According to RPBE, Ba2ZrS4 (space group I4/mmm) has an average volume per atom of 29.1 Å³/atom. In experiments on FeSi (phase not stated), the saturation moment per atom is 0.1 μB (5 K, disordered alloy, per Fe atom, magnetisation measurements). According to B3LYP, naquite (FeSi) (remark: in its own antiferromagnetic order) has a total magnetic moment per atom of 0.00 Bohr magnetons per atom. According to r2SCANh, calomel (HgCl) (on the r2SCAN+rVV10 structure) has a computed lowest direct bandgap of 3.95 eV. In the lab, BeCl2 (Ibam) shows a = 5.285, b = 9.807, c = 5.227 Å (diffraction, on the paper's own axes). According to r2SCAN+rVV10, alpha-BeCl2 (space group Ibam) has an a-axis length of 5.155 Å, a b of 9.693 Å and a c of 5.204 Å.